First-principles data

Calculations on Mg2CoSn (P63/mmc) (+0.5% biaxial strain in the (0001) plane) with DFT (r2SCAN) yield a strain normal to the (0001) plane of -0.325 %.
Calculations on Sr3Zn (P4/mmm) with vdW-DF2 yield a density of states within about 0.2 eV of the Fermi level of 0.976 states/eV per atom and a mean Fermi velocity of 3.200 10⁵ m/s.
Calculations on CdPb4Se3Te2 (Cm) with DFT (PBEsol) yield a volume of 29 Å³ per atom.
With hybrid DFT (HSE06), we obtain for SrAsH (R3m) (-0.75% biaxial strain parallel to (0001)) a calculated smallest direct gap of 2.395 eV, a hole mass (harmonic mean over directions) of 0.272 m_e, a median energy of the optical transitions of 5.315 eV, an energy relative to the unstrained cell of 0.658 meV/atom and a mean in-plane stress, positive in tension of -0.566 GPa.
Calculations on CaBi2TiO6 (R3) (16 GPa) with DFT (PBEsol) yield a calculated smallest direct gap of 2.514 eV.
Calculations on Ba2Ga3Al4Ge (P-4m2) (+4.5% biaxial strain parallel to (001)) with optB88-vdW yield a calculated band gap of 0.0 eV.
Calculations on ZrFeC2 (P4/nmm) with PET-OMat-S (machine-learned potential) yield a lowest optical phonon at the zone centre (negative if imaginary) of 106.1 cm⁻¹.
With HSE06+D3(BJ), we obtain for C3H6N8O6 (P-1) (2 GPa) a volume of 9 Å³ per atom. In the lab, C3H6N8O6 (P-1) at ambient pressure shows a volume of 10.13 Å³/atom (298 K, diffraction).
With vdW-DF2, we obtain for ZrWGe (P4/nmm) a calculated band gap of 0.0 eV.
Calculations on Hf3ZrC3N (Amm2) with AM05 yield a density of states within about 0.2 eV of the Fermi level of 0.181 states/eV per atom.
With PBEsol+DMFT, we obtain for Ir3Ni (P4/mmm) a largest lasting moment of a d shell in the paramagnet of 0.145 μB, a largest instantaneous moment of a d shell of 1.060 μB and a mass enhancement of the quasiparticles of 1.188.
With PET-OMat-S+D3(BJ) (machine-learned potential), we obtain for MgCd4SeTe4 (R3m) a volume of 33 Å³ per atom.
Calculations on IrNiCu5 (Cm) with DFT (PBEsol) yield a mean distance from the Ir site to its 12 nearest neighbours of 2.581 Å.
With hybrid DFT (HSE06), we obtain for ordered Hg0.25Mg0.75S0.25Te0.75 (R3m) a calculated smallest direct gap of 1.299 eV.
With hybrid DFT (HSE06), we obtain for Zr3Bi2Sb (Cmcm) a density of states within about 0.4 eV of the Fermi level of 0.467 states/eV per atom.
Calculations on Sc3Hf2N4 (R-3m) with DFT (r2SCAN) yield a calculated band gap of 0.0 eV.
Calculations on AuIn2 (Pnma) (-1.6% biaxial strain parallel to (100)) with DFT (PBEsol) yield a volume of 22 Å³ per atom. In the lab, unstrained AuIn2 (Fm-3m) shows a volume of 22.91 Å³/atom (diffraction).
With PET-MAD-S 1.6 (machine-learned potential), we obtain for Hf4GaGeC2 (P-6m2) a formation energy of -0.9 eV per atom.
Calculations on MgSbTe2Cl (C2/m) with DFT (LDA) yield a hole mass (harmonic mean over directions) of 0.460 m_e.
With DFT (PBEsol), we obtain for Sn3S2Se (C2/c) a bulk modulus of 58 GPa.
Calculations on Mg2VO3 (Immm) (+2% strain applied along the [010] axis) with DFT (PBEsol) yield a calculated band gap of 1.0 eV.
Calculations on Sc2FeAl4Ga2 (I4/mmm) with revTPSS yield a calculated band gap of 0.0 eV.
With rev-vdW-DF2, we obtain for SiH4 (C2/c) (at 2 GPa) an onset of strong absorption (10 per μm) of 6.257 eV, a reflectance at 589 nm of 8.873 %, a refractive index at 589 nm of 1.849, an extinction coefficient at 589 nm of 0.000, a refractive index at 193 nm of 3.065 and an extinction coefficient at 193 nm of 0.291.
Calculations on NbS (I4_1md) with DFT (r2SCAN) yield a bulk modulus of 189 GPa.